Simulation summary

At the HSE level, ZnBe3Te4 (Pmn21) shows a net magnetic moment μ of 0.00 μB/atom.
According to r²SCAN, cubic Ni2Zn3Si (Fd-3m) has a net magnetic moment μ of 0.00 μB/atom.
According to r2SCAN+rVV10, Sn2Se3 (Pnma) has a B0 of 28 GPa.
According to r2SCAN+U+rVV10, Cu5O4Cl (P21/m) has a net magnetic moment μ of 0.20 μB/atom.
According to r2SCAN+rVV10, triclinic SbPS4 (P-1) has a cell volume per atom of 25.6 A^3/atom. In experiments on SbPS4 (P-1), the volume is 25.58 Å³/atom (293 K, diffraction).
According to the study of a defect (r2SCAN, against HSE06's band edges), hydrogen in an interstitial position in tetragonal CuAlSi2P4 (I-4) has an energy of formation of the defect with the Fermi energy at the gap centre, in the growth limit that favours it of 1.67 eV.
At the r2SCAN+rVV10 level, tetragonal LiAg2SbS4 (I-4) shows a formation enthalpy of -0.43 eV/atom.
At the r2SCAN+U level, tetragonal CsRb2MoO5 (I4/mcm) shows a cell volume per atom of 21.4 A^3/atom.
According to r²SCAN, RbSr3Nb8O16 (P21/m) has a shear modulus G of 62 GPa and a modulus of elasticity of 162 GPa.
At the r²SCAN level, monoclinic BeThPO4N (P2_1/c) shows a formation enthalpy of -2.83 eV/atom.
At the r²SCAN level, trigonal Sc6Hf3C8 (P-31m) shows a D_calc of 6.45 g/cm^3, an energy relative to the most stable decomposition products of 103 meV atom⁻¹, a cohesion energy of 6.82 eV/atom and a DOS at EF of 0.56 per eV per atom.
At the r2SCAN+rVV10 level, kesterite Cu2CdGeS4 shows a D_calc of 4.67 g/cm^3, an energy relative to the most stable decomposition products of 15 meV atom⁻¹ and a cohesion energy of 3.75 eV/atom. In experiments on Cu2CdGeS4 (orthorhombic, Pmn21), the density is 4.6067 g/cm³ (X-ray density).
At the r²SCAN level, the (010) surface plane of orthorhombic ZrVIr (Amm2) shows a γ_surf of 2.60 J m-2.
At the r²SCAN level, a neutral O vacancy in Sm2Ir2O7 (Fd-3m) (O-rich) shows a ΔEf of 4.11 eV.
At the HSE level, rhombohedral Si3Te2O12 (R-3) shows a calculated bandgap of 4.97 eV.
At the r2SCAN+U level, rhombohedral ZnNiPt3O8 (R-3m) shows a formation enthalpy of -0.91 eV/atom.